At the HSE level, NbMoSi<sub>4</sub>C<sub>6</sub> in #156 shows a magnetization M of 0.07 Bohr magnetons per atom.
At the GGA-PBEsol level, MnTiF<sub>6</sub> in #2 shows a magnetization M of 0.00 Bohr magnetons per atom.
According to r²SCAN+rVV10, CsFeF<sub>6</sub> in #166 (in the FrFeF<sub>6</sub> lattice) has a magnetization M of 0.38 Bohr magnetons per atom.
According to WC, Fe<sub>3</sub>InSn<sub>2</sub> in #191 (remark: not the ground state) has a magnetization M of 0.97 Bohr magnetons per atom.
At the HSE level, MnCrB<sub>2</sub> in #38 (in the WCrB<sub>2</sub> lattice) (remark: doubtful: the cells may be in different spin or electronic states, so their differences needn't come from the stated change) shows a magnetization M of 0.76 Bohr magnetons per atom.
According to r²SCAN, Eu<sub>2</sub>Cu<sub>2</sub>SiGe in #187 has a magnetization M of 2.21 Bohr magnetons per atom.
According to HSE, BaMo<sub>2</sub>O<sub>4</sub> in #74 has a magnetization M of 0.00 Bohr magnetons per atom.
At the r²SCANh level, NaRuF6 in No. 148 (-1% (0001) biaxial strain) shows a magnetization M of 0.38 Bohr magnetons per atom.
According to GGA-PBEsol, Ca<sub>2</sub>MnN<sub>2</sub> in #12 has a magnetization M of 0.00 Bohr magnetons per atom.
At the WC level, FeB in #63 (+1.2% isotropic strain within the (001) plane) shows a magnetization M of 0.76 Bohr magnetons per atom. As measured, unstrained FeB (Pnma) has a saturation moment per atom of 0.549 μB (powder, magnetometry).
According to LDA, MnCaSe2 in R-3m (remark: not the ground state) has a magnetization M of 1.25 Bohr magnetons per atom.
According to WC, D022 VPd3 in I4/mmm has a magnetization M of 0.13 Bohr magnetons per atom.
At the r²SCAN+rVV10 level, Fe<sub>7</sub>Al<sub>2</sub> in #164 (at p = 9 GPa) shows a magnetization M of 1.85 Bohr magnetons per atom.
At the TM level, CrRh2Sn in I4/mmm (-2% uniaxial strain along [110]) shows a magnetization M of 0.00 Bohr magnetons per atom.
At the r²SCAN level, FeRhCoSi in F-43m (-2% uniaxial strain along [001]) shows a magnetization M of 1.39 Bohr magnetons per atom.
At the WC level, Nb3Ni in Pm-3n (on the lattice of Nb3Pt) shows a magnetization M of 0.00 Bohr magnetons per atom.